Simulation summary

## TiCo2Ge [Fm-3m], biaxially strained by +2% in the (110) plane
PET-OMat-S (machine-learned potential) results
remark: without LO-TO splitting
highest-frequency Γ mode without LO–TO splitting: 246 cm^-1

## K2CdBr2Cl2 [C2/m]
PBEsol results
remark: without LO-TO splitting
highest-frequency Γ mode without LO–TO splitting: 231 cm^-1

## TiAgAl2 [P-6m2]
PET-OMAD-S (machine-learned potential) results
remark: without LO-TO splitting
highest-frequency Γ mode without LO–TO splitting: 356 cm^-1

## orthorhombic SiS2, ε_[100] = -3%, uniaxial
PET-MAD-S 1.6+D3(BJ) (machine-learned potential) results
remark: without LO-TO splitting
highest-frequency Γ mode without LO–TO splitting: 627 cm^-1
experimental value: unstrained SiS2 (bulk chain structure of edge-sharing tetrahedra, Ibam): highest zone-centre phonon 630 cm⁻¹ (Raman)

## Ti2Ni3Al [P4/mmm]
PBEsol results
remark: without LO-TO splitting
highest-frequency Γ mode without LO–TO splitting: 319 cm^-1

## KRuF6 [R-3]
r2SCAN results
remark: without LO-TO splitting
highest-frequency Γ mode without LO–TO splitting: 659 cm^-1

## Be3ZnS3Se [R3m]
PBEsol results
remark: without LO-TO splitting
highest-frequency Γ mode without LO–TO splitting: 615 cm^-1

## Ta2Nb2AsN3 [Pmm2]
PET-OMat-S (machine-learned potential) results
remark: without LO-TO splitting
highest-frequency Γ mode without LO–TO splitting: 539 cm^-1

## Ba2Ni3Ga [Pmm2]
PBEsol results
remark: without LO-TO splitting
highest-frequency Γ mode without LO–TO splitting: 231 cm^-1

## TlLiCu2Br4 [I222]
PET-OMAD-S (machine-learned potential) results
remark: without LO-TO splitting
highest-frequency Γ mode without LO–TO splitting: 304 cm^-1

## TaCdAg [P4/nmm]
PBEsol results
remark: without LO-TO splitting
highest-frequency Γ mode without LO–TO splitting: 167 cm^-1

## BaInSnH [P3m1]
PET-OMAD-S (machine-learned potential) results
remark: without LO-TO splitting
highest-frequency Γ mode without LO–TO splitting: 998 cm^-1